Computed values

xenotime-type AsLuO₄ by GGA-PBEsol => density 6.859 g/cm³, mean distance to the nearest neighbour 1.798 Å, lattice constant a 6.975 Å, lattice constant c 6.249 Å [experimental value: a = 6.949, c = 6.23 Å (diffraction)]
TiMo2Al (P4/mmm) by GGA-PBEsol => bulk modulus 169 GPa
cubic K₃Sb by GGA-PBEsol => calculated smallest direct gap 0.814 eV [experimental value: band gap 1.4 eV (cubic, p-type)]
4H-Ag, started as P63/mmc by PBE+D3(BJ) => density of states within about 0.2 eV of the Fermi level 0.270 states/eV per atom, energy relative to the fcc structure 3.56 meV/atom